Calculated properties

crystal  symmetry  method  bulk modulus K [GPa]  lab value
CoTi  P4/mmm  PBEsol  181  CoTi (Pm-3m): bulk modulus 154 GPa